Simulation summary

## Sr5Ru3 (R-3m)
r2SCAN results
mass density: 4.11 g cm⁻³
atomization energy per atom: 3.40 eV per atom
total DOS at the Fermi energy: 0.63 per eV per atom

## BaCu2Te2 (I4/mmm), (102) surface
r2SCAN+rVV10 results
surface energy γ: 0.44 J/m^2

## LiMn3N (Pm-3m)
r2SCAN results
total magnetic moment per atom: 0.00 μB/atom

## RhVS4 (P2_1/m)
r2SCAN+rVV10 results
total magnetic moment per atom: 0.00 μB/atom

## BeO (beryllium oxide) (P6_3/mmc)
r2SCAN results
mass density: 2.46 g cm⁻³
atomization energy per atom: 6.17 eV per atom
measured: BeO (P63mc): cohesive energy 281 kcal/mol, or 6.093 eV per atom (atomization energy per formula unit); BeO (α, P63mc): density 3.01 g/cm³

## SrSc3As3 (P4/nmm)
r2SCAN results
enthalpy of formation: -1.19 eV per atom

## Ba3SrV2W2O12 (R-3)
r2SCANh results
site magnetic moment (max.): 1.86 Bohr magnetons
net magnetization: 0.00 T
ferromagnetic stabilization energy relative to the lowest competing magnetic order: -134 meV per magnetic atom

## Cu3As2 (C2/m)
r2SCAN+rVV10 results
volume per atom: 15.9 A^3/atom

## Mn2Sn2O5 (P-1)
r2SCAN+U+rVV10 results
theoretical minimum vertical gap between the valence and conduction bands: 1.64 eV

## MoAu5P4 (P-1)
r2SCAN+rVV10 results
mass density: 11.97 g cm⁻³
ΔE vs. competing phases: 222 meV/atom
atomization energy per atom: 3.92 eV per atom
total DOS at the Fermi energy: 0.37 per eV per atom

## Ni3Fe2O6 (C2/m)
r2SCAN+U results
bulk modulus B_0: 170 GPa

## ordered In0.5Ga1.5O3 (Pbca)
r2SCAN results
theoretical minimum vertical gap between the valence and conduction bands: 2.49 eV
measured: In0.5Ga1.5O3 (alloy, monoclinic beta-Ga2O3 type (dominant), C2/m): band gap 4.55 eV (film)

## Zr(HPO4)F2 (P2)
diffusion Monte Carlo on cohesion (with LDA's fixed nodes) results
DMC atomization energy per atom: 5.62 eV per atom

## Mn2MoGe (Fm-3m)
PBEsol results
volume per atom: 12.2 A^3/atom

## BiCuTiO4 (Pc)
r2SCAN+rVV10 results
enthalpy of formation: -2.04 eV per atom

## La3Rh2Pt (P6_3/mmc)
r2SCAN results
mass density: 8.90 g cm⁻³
ΔE vs. competing phases: 7 meV/atom
atomization energy per atom: 5.68 eV per atom
total DOS at the Fermi energy: 0.69 per eV per atom